- Ca2GaSb [Amm2], (010) surface, 6.9 Å film: PBEsol WF 3.35 eV
- SnBi, slab cut parallel to the (001) plane, about 10 Å thick, with Ga for the outermost Sn: r2SCAN WF 4.24 eV
- AuCdSn2, slab cut parallel to the (10-10) plane, about 12 Å thick (on the ordered crystal's own axes), with Sb for the outermost Sn: PBEsol WF 4.51 eV
- mackinawite (FeS) [P4/nmm, No. 129], atomically thin sheet, 5 layers: rVV10 (remark: doubtful) WF 4.96 eV
- NiFe, slab cut parallel to the (110) plane, about 9 Å thick ({100} on the underlying cubic axes), with Cu for the outermost Fe: PBEsol WF 4.81 eV
- HfZr3 [P-6m2], (11-20) surface, 6.4 Å film: r2SCAN WF 3.24 eV
- ordered AlP0.4As0.4Sb0.2 [Imm2, No. 44], (010) facet, 6.0 Å film: LDA (remark: doubtful) WF 5.03 eV
- ordered Ta0.25Nb0.75O2 [Cmmm, No. 65], (010) facet, 7.0 Å film: r2SCAN WF 3.81 eV
- TiCu2Al [P4mm, No. 99], (110) facet, 6.2 Å film: PBEsol WF 4.20 eV
- WMoO5 [Amm2, No. 38], (010) facet, 3.7 Å film: r2SCAN WF 4.86 eV
- CuCrBr4 [P2/m, No. 10], atomically thin sheet, 1 layer: vdW-DF2 WF 5.77 eV
- TaAl3, slab cut parallel to the (100) plane, about 8 Å thick, with Pd for the outermost Al: r2SCAN WF 4.52 eV
- Cu [Fm-3m], (110) surface, 18.9 Å film: LDA WF 4.53 eV [expt.: work function 4.7 eV (fcc, (110) face)]
- HfSbCl [P3m1, No. 156], atomically thin sheet, 3 layers: LDA (remark: doubtful) WF 4.22 eV
- arsenopyrite (FeAsS), (010) facet, 8.4 Å film: PBE (remark: doubtful) WF 4.72 eV
- CuAuSn [I4/mmm, No. 139], (001) facet, 19.2 Å film: PBE WF 4.45 eV
- PbSiGe2 [P3m1, No. 156], (11-20) facet, 10.6 Å film: r²SCAN+SOC WF 4.33 eV
- Mn2RuGe [Ama2], (100) surface, 6.1 Å film: PBEsol WF 4.71 eV
- FeNiB2 [P21/m], (010) surface, 9.0 Å film: PBE WF 5.27 eV
- TiSnSe4 [P2/m, No. 10], atomically thin sheet, 1 layer: LDA WF 5.92 eV
- β-tin-type InSb [I-4m2, No. 119], (100) facet, 14.5 Å film: LDA WF 4.39 eV [expt.: InSb (zincblende, F-43m): work function 4.8 eV (300 K)]
- NiAs-type CrTe [P6_3/mmc, No. 194], (11-20) facet, 10.1 Å film: PBEsol WF 4.21 eV
- hcp Co [P6_3/mmc, No. 194], (0001) facet, 9.9 Å film: PBEsol WF 5.11 eV [expt.: work function 5.1 eV (hcp, (0001) face, 300 K, photoemission)]
- ordered Ta0.5Nb0.5C [C2/m, No. 12], (100) facet, 15.7 Å film: PBEsol WF 4.05 eV